Simulation summary

Q: What does GFN1-xTB (tight binding) give for PbGe₂Si₅ [No. 25]?
A: The mean atomic volume is 25 Å³ per atom.

Task: estimate the SevenNet-l3i5 (machine-learned potential) result for Sc₃SnP₂ [No. 194].
Answer: mean atomic volume 21 Å³ per atom

Q: What does PBEsol give for NiCu₄Al₂ [No. 166]?
A: The mean atomic volume is 12 Å³ per atom.

Task: estimate the PET-MAD-S 1.6 (machine-learned potential) result for Cu₂CdGeS₄ [No. 39].
Answer: mean atomic volume 20 Å³ per atom
When Cu2CdGeS4 (Pmn21) is measured, the volume is 19.85 Å³/atom (diffraction).